compound & space group & case & expt. & method & remark & result \\
\hline
CrFe$_{2}$Pd$_{2}$ & I4/mmm, no. 139 & at a pressure of 3 GPa & - & DFT-r2SCAN & doubtful & frequency of the lowest Γ-point optical mode (negative values denote imaginary frequencies) 97.72 cm^-1 \\
InAl2P2Bi & P3m1 & on the lattice of InAl2P2Sb & - & r²SCAN+SOC & - & density of states within about 0.2 eV of the Fermi energy 0.185 states/eV per atom \\
ordered ZnS$_{0.25}$Se$_{0.25}$Te$_{0.5}$ & Pmm2, no. 25 & - & - & vdW-DF-C09 & - & average volume per atom 20.5 Å³/atom \\
FeOCl-type TiNBr & - & - & - & rev-vdW-DF2 & without LO-TO splitting & highest Γ-point phonon frequency 638 cm^-1 \\
NbO & Pm-3m & +3% biaxial strain in the (110) plane, other dimensions held & - & DFT (LDA) & - & density of states within about 0.2 eV of the Fermi energy 0.415 states/eV per atom; energy difference ΔE with respect to the unstrained lattice 39.80 meV/atom; mean in-plane stress σ$_{∥}$ (positive = tensile) 16.91 GPa \\
CdCa$_2$SO$_6$ & R$\bar{3}$, No. 148 & - & - & CHGNet 0.3.0+D3(BJ) (machine-learned potential) & - & frequency of the lowest Γ-point optical mode (negative values denote imaginary frequencies) 111.7 cm^-1 \\
Zn$_{3}$Ga$_{3}$Sb$_{2}$AsS$_{3}$ & Cm, no. 8 & - & - & PET-OMat-S (machine-learned potential) & - & formation energy per atom -0.43 eV/atom \\
C38-type MnAlGe & - & biaxial ε$_{∥}$ = +1%, (110) plane & unstrained MnAlGe (P4/nmm): volume = 15.15 Å³/atom (diffraction) & HSE12 & doubtful & average volume per atom 17.1 Å³/atom \\